DFT results

Bi3SbSe6 in R3m was studied in HSE06+D3(BJ), where its calculated smallest direct gap equals 0.419 eV and its hole mass (harmonic mean over directions) equals 0.138 m_e.

Ba3CaSe4 in P4/mmm was studied in r²SCAN, where its calculated smallest direct gap equals 2.303 eV.

Within HSE, Li2ZnSnTe4 in I-42m is found to have a calculated smallest direct gap of 1.360 eV and a hole mass (harmonic mean over directions) of 0.356 m_e.

Within WC, AlN (aluminum nitride) in R3m (at 7.5 GPa) is found to have a calculated smallest direct gap of 4.485 eV. In experiments on AlN (F-43m), the smallest direct gap is 5.93 eV (film, spectroscopic ellipsometry).

SrAl2Te4 in I422 (-0.75% biaxial strain in the (001) plane) was studied in rVV10, where its calculated smallest direct gap equals 1.287 eV.

Hf2TiSiO8 in I-4m2 (at 6 GPa) was studied in HSE, where its calculated smallest direct gap equals 5.627 eV.

Within HSE, KRb3Ag4Se4 in I4mm (+1.8% shear strain between [001] and [110]) is found to have a calculated smallest direct gap of 1.388 eV, an energy relative to the unstrained cell of 0.312 meV/atom and a shear stress of 0.197 GPa.

RbBrCl2 in R-3m was studied in PBE0, where its calculated smallest direct gap equals 4.761 eV.

Within rSCAN, PbSnO3 in R-3 (at 9 GPa) is found to have a calculated smallest direct gap of 3.095 eV. Experiment gives PbSnO3 (Fd-3m) at ambient pressure a band gap of 2.8 eV (powder, UV-vis diffuse reflectance).

WMoS3Te in P3m1 was studied in r²SCAN, where its calculated smallest direct gap equals 0.749 eV.

AgAlSe2 (silver aluminium selenide) in P3m1 (+1.5% uniaxial strain along [1-100], other dimensions held) was studied in HSE, where its calculated smallest direct gap equals 1.966 eV, its energy relative to the unstrained cell equals 1.540 meV/atom and its uniaxial stress, positive in tension equals 1.443 GPa. Measurements on unstrained AgAlSe2 (I-42d) find a band gap of 2.55 eV.

Within QSGW, Zr2SiGeO8 in I-4m2 (+2% biaxial strain in the (110) plane) is found to have a calculated smallest direct gap of 8.164 eV.